First-principles data

ZnP2O6 [C2/c] by DFT-PBE => unit-cell parameter a 9.972 Å, unit-cell parameter b 9.123 Å, unit-cell parameter c 5.023 Å, mass density 3.438 g cm⁻³, mean nearest-neighbour distance 1.584 Å, conventional unit cell angle β 109.3 °; vs measured: a = 9.734, b = 8.889, c = 4.963 Å (diffraction structure determination, on the paper's own axes); ZnP2O6 (amorphous): density 2.88 g/cm³ (melt-quenched glass)
Ca4PAsI2 [C2/m], (010) surface, 4.4 Å film by DFT (LDA) (remark: doubtful: it includes the strain energy of another functional's geometry) => surface energy γ 0.73 J/m²
GaAl2N3 [Cmc21, #36], neutral Ga-on-N antisite defect (next to 1 Al and 3 Ga), 24-atom cell by DFT-PBEsol => avg. 1NN radial relaxation around the defect (+ outward, − inward) 0.285 Å, max. displacement of host atoms 0.385 Å
Fe3Co2, (0001) surface slab, about 8 Å thick ({111} on the underlying cubic axes), with Pd for the outermost Co by DFT-PBE => WF 4.40 eV